Computed values

At the r2SCAN meta-GGA level, Bi substituting for Ge (site 1 of 2) in SnGeSiN4 (Pm) (1 in 4) (remark: doubtful: it includes the strain energy of another functional's geometry) shows a substitutional energy of 4.37 eV.

According to r2SCAN+SOC, neutral tellurium on the cadmium site (TeCd) in CdTe (Cd-rich case, periodic cell with 32 atoms) (remark: doubtful: it includes the strain energy of another functional's geometry) has an energy of formation of 3.71 eV.

According to HSE06@PBE, the (0001) surface of alpha-quartz GeO2 (P3121) (9.4 Å film) has a valence band maximum below the vacuum level of 9.48 eV.

As measured, LiZn (Fd-3m) has a volume of 15.14 Å³/atom (diffraction). At the r2SCAN meta-GGA level, LiZn (Cmmm) shows a volume per atom of 14.3 A^3/atom.

At the PET-MAD-S 1.6 (machine-learned potential) level, the (010) surface of TiPdSi2 (Pmn21) (5.7 Å film) shows a surface energy γ of 1.01 J m-2.

At the optB88-vdW level, the (110) ordered Hf$_{0.5}$Ti$_{0.5}$Si$_{2}$ surface (F222) (t$_{film}$ = 6.3 Å) shows an electronic DOS in a window of about ±0.2 eV centered on the Fermi energy of 0.517 states/eV per atom.

At the PET-MAD-S 1.6 (machine-learned potential) level, In2PSb (P3m1) shows an elastic stiffness c44 of 19.15 GPa, a ν (Hill average) of 0.303, a Vickers hardness predicted by an empirical model of 3.523 GPa, a longitudinal wave velocity of the polycrystalline aggregate of 3.960 km s⁻¹, a shear sound speed (polycrystalline) of 2.104 km s⁻¹ and a Θ$_{D}$ (elastic) of 225.0 K.

At the SevenNet-l3i5 (machine-learned potential) level, tetragonal HfO$_{3}$Sr (I4/mcm) shows a volume per atom of 13.9 A^3/atom.

According to r2SCAN meta-GGA, substitutional cadmium on the zinc site (CdZn) (next to 4 S) in ordered ZnS$_{0.5}$Se$_{0.5}$ (P$\bar{4}$m2) (sublattice concentration 1/16) has a unit cell dimension a of 3.934 Å, a c lattice constant of 11.09 Å, a mean dopant–neighbour distance over the 4 closest atoms of 2.518 Å and a relative change in volume per atom of 1.644 %.

At the DFT (PBE) level, the (11$\bar{2}$0) Al$_{3}$As$_{2}$Sb surface (P3m1) (t$_{film}$ = 6.2 Å) shows a valence band maximum below the vacuum level of 5.04 eV.

Experimentally, In6WO12 (R-3) has a = 9.48, c = 8.941 Å (rhombohedral, powder, X-ray diffraction). At the DFT (PBE) level, In6WO12 (R-3) shows a unit cell dimension a of 9.650 Å, a c lattice constant of 9.065 Å, a theoretical density of 7.255 g/cm³, a mean nearest-neighbour distance of 2.045 Å and an average distance between In and its 6 nearest neighbours of 2.223 Å.

According to DFT (PBEsol), the (001) B32 NaTl surface (t$_{film}$ = 9.3 Å) has a surface energy γ of 0.44 J m-2.